Calculated properties

| compound | symmetry | case | theory | remark | highest optical phonon frequency at Γ [cm^-1] | lab value |
|---|---|---|---|---|---|---|
| Zr3NiO | Cmcm | under biaxial strain of +2% in the (001) plane | MACE-MPA-0 (machine-learned potential) | without LO-TO splitting | 334 | - |
| ScPtCoIn | F-43m | - | PBEsol | without LO-TO splitting | 241 | - |
| ScIrCoAl | F-43m | - | PBEsol | without LO-TO splitting | 322 | - |
| CuPO4 | I-4 | - | PBEsol | without LO-TO splitting | 955 | - |
| MgSnO3 | P21/m | keeping the MgGeO3 lattice | HSE06+D3 | without LO-TO splitting | 842 | - |
| TaAl | Cmmm | - | PET-OMAD-S (machine-learned potential) | doubtful; without LO-TO splitting | 310 | - |
| scheelite-type YVO4 | - | - | PBEsol | without LO-TO splitting | 830 | highest zone-centre phonon 829 cm⁻¹ (Raman) |
| Co2AlSi2 | P-3m1 | +1% biaxial strain in the (0001) plane | PBEsol | without LO-TO splitting | 442 | - |
| NbB3 | R-3m | on the lattice of MoB3 | PBEsol | without LO-TO splitting | 916 | - |
| Ti6Zn2AlIn3 | I4mm | - | PBEsol | without LO-TO splitting | 293 | - |
| HfPtPdAu | I-4m2 | on the lattice of HfPtPdCu | PBEsol | without LO-TO splitting | 201 | - |
| CuAl2-type AgIn2 | - | at 2 GPa | BEEF-vdW | without LO-TO splitting | 158 | - |
| Hf2ZrTaN4 | Pmm2 | - | PET-MAD-S 1.6 (machine-learned potential) | without LO-TO splitting | 663 | - |
| Ta3W | P4/mmm | - | r2SCAN | without LO-TO splitting | 187 | - |
| AuTi2As3 | P-4m2 | - | PET-OMat-S (machine-learned potential) | without LO-TO splitting | 225 | - |
| IrCu2 | P-3m1 | - | BEEF-vdW | without LO-TO splitting | 229 | - |
| KSrAs | F-43m | - | LDA | without LO-TO splitting | 152 | - |
| CaAgAsO4 | I-4 | - | PBEsol | without LO-TO splitting | 785 | - |
| Ga4AlAs3Sb2 | R3m | +2.4% biaxial strain in the (10-10) plane, other dimensions held | PET-OMAD-S+D3(BJ) (machine-learned potential) | without LO-TO splitting | 346 | - |
| BaCo2Ge2 | I4/mmm | - | HSE06 | without LO-TO splitting | 313 | - |
| Cs2MoOBr5 | I4mm | - | r2SCAN | without LO-TO splitting | 978 | - |
| Sr2Nb2Se7 | Cmc21 | - | r2SCAN | without LO-TO splitting | 328 | - |
| Ir2Ni | Immm | - | PBEsol | without LO-TO splitting | 223 | - |
| NiSiGe | F-43m | - | PET-OMat-S (machine-learned potential) | without LO-TO splitting | 253 | - |
| HfTeCl2 | R3m | - | PBEsol+D3(BJ)+SOC | without LO-TO splitting | 350 | - |
| fluorite-type CrO2 | - | - | r2SCAN | without LO-TO splitting | 630 | CrO2 (P42/mnm): highest zone-centre phonon 682 cm⁻¹ (polarized Raman spectroscopy) |
| Nb2Mo2CN3 | P2/m | - | PBEsol | without LO-TO splitting | 718 | - |
| HfLu2Au | P4/mmm | - | PBEsol | without LO-TO splitting | 112 | - |
| TeSe2 | C2/m | +2% uniaxial strain along [001] | r²SCAN+D3(BJ) | without LO-TO splitting | 217 | - |
| YInCu2Te4 | P2/m | - | PBEsol | without LO-TO splitting | 181 | - |
| ordered BeS0.2Te0.8 | R3m | - | r2SCAN | without LO-TO splitting | 586 | - |
| 2H-VS2 | - | - | r²SCAN+D3(BJ) | without LO-TO splitting | 445 | VS2 (P-3m1): highest zone-centre phonon 390 cm⁻¹ (powder, 5 K, far-infrared absorption in a CsI pellet) |